Cd₃HgS₃Se (Amm2, No. 38) by DFT-HSE06 → computed band gap 1.33 eV
AgLi₂PS₄ (I4̄2m, No. 121), shear strain of +2.25% between the [100] and [001] directions by HLE17 → computed band gap 2.84 eV
Sr₅SSe₄ (I4/mmm, No. 139) by WC → computed band gap 2.14 eV
Na₂HgSiTe₄ (I4̄2m, No. 121) by DFT-HSE06 → computed band gap 1.06 eV
HfO₂ (Pbcn, No. 60), lattice fixed to that of TiO₂ by revM06 → computed band gap 8.43 eV; vs measured: unstrained HfO2 (phase not stated): band gap = 5.8 eV (approximate value)
Y₃NiAl₃Ge₂ (P6̄2m, No. 189) by GAM → computed band gap 0.00 eV
PbHg₃ZnS₅ (R3m, No. 160), lattice fixed to that of CdHg₃ZnS₅ by DFT-HSE06 → computed band gap 1.14 eV
KTlPb2Br6 (R3), on the lattice of KTlSn2Br6 by rSCAN → computed band gap 2.95 eV
cubic AlN (F4̄3m, No. 216) by mBEEF → computed band gap 4.15 eV; vs measured: band gap = 5.34 eV (zinc blende, indirect)
In₂BiSbS₆ (Pmn2₁, No. 31) by DFT-HSE06 → computed band gap 2.22 eV
rhombohedral LaGaO₃ (R3̄c, No. 167), at 15 GPa by DFT-HSE06 → computed band gap 6.17 eV; vs measured: LaGaO3 (Pnma) at ambient pressure: band gap = 4.4 eV
Ti₂ZrNi₄Sb₄ (I4̄2m, No. 121), shear strain of +3% between the [100] and [001] directions by DD-r2SCANH+SOC → computed band gap 0.93 eV